{"formula": "In7PN4Sb2", "sg": "R3m, No. 160", "xc": "HSE12s", "theoretical energy band gap [eV]": 0.00}
{"formula": "Ga5AlN6", "sg": "Pmm2, No. 25", "xc": "HSE", "theoretical energy band gap [eV]": 3.31}
{"formula": "Ti2HfVN4", "sg": "R3m", "xc": "GGA-PBEsol", "theoretical energy band gap [eV]": 0.00}
{"formula": "Ba6NiAu", "sg": "P-31c, No. 163", "case": "applied [1-100]–[0001] shear of +1.5%", "xc": "HSE", "theoretical energy band gap [eV]": 0.00}
{"formula": "Ba3GeS4", "sg": "P4/mmm, No. 123", "case": "cell parameters taken from Ba3SnS4", "xc": "HSE", "theoretical energy band gap [eV]": 1.96}
{"formula": "orthorhombic AgCNS", "case": "ε_biax = +3% in the (001) plane", "experiment": "AgCNS (C2/c): band gap = 3.4 eV (powder, nanostructure, diffuse reflectance)", "xc": "r²SCAN", "theoretical energy band gap [eV]": 2.65}
{"formula": "3R-WS2", "case": "applied [1-100]–[11-20] shear of +1.5%", "experiment": "unstrained WS2 (3R, R3m): optical gap = 2.07 eV", "xc": "r2SCAN+D3(BJ)", "theoretical energy band gap [eV]": 1.15}
{"formula": "Mn4Co5", "sg": "I4/mmm, No. 139", "xc": "GGA-PBEsol", "theoretical energy band gap [eV]": 0.00}
{"formula": "ordered Zn0.5Cd0.5Se2", "sg": "P21/c, No. 14", "xc": "CAM-B3LYP", "theoretical energy band gap [eV]": 4.37}
{"formula": "B19 MoRh", "sg": "Pmma, No. 51", "case": "under uniaxial strain of +2.4% in the [100] direction", "experiment": "unstrained MoRh (phase not stated): band gap = 0 eV (a metal, no gap)", "xc": "LAK", "theoretical energy band gap [eV]": 0.00}
{"formula": "B4P3As", "sg": "I-42m, No. 121", "xc": "QSGW", "theoretical energy band gap [eV]": 2.10}
{"formula": "NaLi3PtO4", "sg": "P1, No. 1", "case": "Cm chemical order, 54% hetero-pairs", "xc": "r2SCAN+rVV10", "theoretical energy band gap [eV]": 0.00}
{"formula": "C14H4S12", "sg": "P-1", "case": "+1.2% biaxial strain in the (010) plane", "xc": "DFT-LDA", "theoretical energy band gap [eV]": 0.99}
{"formula": "CdGePSb", "sg": "Pc, No. 7", "case": "P1 chemical order, 50% hetero-pairs", "xc": "GGA-PBEsol", "theoretical energy band gap [eV]": 0.00}
{"formula": "Cu2InAlO4", "sg": "P2/m", "case": "at 4.5 GPa", "xc": "HSE", "theoretical energy band gap [eV]": 2.64}
{"formula": "C6H16I2N2Pd", "sg": "C2/c", "xc": "HSE", "theoretical energy band gap [eV]": 2.68}
{"formula": "V3Co2Pt", "sg": "P4/mmm", "xc": "r²SCAN", "theoretical energy band gap [eV]": 0.00}
{"formula": "ordered InP0.2Sb0.8", "sg": "Cmmm, No. 65", "case": "at 1 GPa", "xc": "HSE", "theoretical energy band gap [eV]": 0.00}
{"formula": "LiNi5", "sg": "R32, No. 155", "case": "spin-polarized, FM", "xc": "WC", "theoretical energy band gap [eV]": 0.00}
{"formula": "Y3Ga2SnGe", "sg": "Cm, No. 8", "xc": "HSE", "theoretical energy band gap [eV]": 0.00}
{"formula": "SrMn2Te3", "sg": "P-3m1, No. 164", "xc": "MS2", "remark": "not the ground state", "theoretical energy band gap [eV]": 0.23}
{"formula": "Cd5ZnS5Se", "sg": "Cm, No. 8", "xc": "HSE06@PBE", "theoretical energy band gap [eV]": 1.93}
{"formula": "Cs2Ca2H2Cl3F", "sg": "Fmmm, No. 69", "xc": "r2SCAN+SOC", "theoretical energy band gap [eV]": 3.83}
{"formula": "PbS", "sg": "P63mc, No. 186", "case": "ε_biax = +2% in the (0001) plane", "experiment": "unstrained PbS (Fm-3m): band gap = 0.41 eV (direct)", "xc": "HSE", "theoretical energy band gap [eV]": 0.70}
{"formula": "Ca2CdSb2", "sg": "Cmc21, No. 36", "xc": "HSE12s", "theoretical energy band gap [eV]": 0.83}
{"formula": "Co3CuSn4", "sg": "P3m1, No. 156", "xc": "HISS", "theoretical energy band gap [eV]": 0.00}
{"formula": "Ti2TaMoS8", "sg": "Pmm2, No. 25", "xc": "rev-vdW-DF2", "theoretical energy band gap [eV]": 0.00}
{"formula": "K2TaBr6", "sg": "Fm-3m, No. 225", "case": "ε_biax = +1.5% in the (001) plane", "xc": "GGA-PBEsol", "theoretical energy band gap [eV]": 0.00}
{"formula": "NbVO5", "sg": "P4/nmm, No. 129", "xc": "LDA+U", "theoretical energy band gap [eV]": 1.82}
{"formula": "MgZnSSe", "sg": "Pm, No. 6", "case": "ε_biax = -1.6% in the (001) plane", "xc": "DD-r2SCANH", "theoretical energy band gap [eV]": 3.70}
{"formula": "XeF4", "sg": "I4/m, No. 87", "xc": "GW (G0W0@PBEsol)", "theoretical energy band gap [eV]": 7.42}
{"formula": "Sc2NbVO8", "sg": "Amm2, No. 38", "xc": "GGA-PBEsol", "theoretical energy band gap [eV]": 3.19}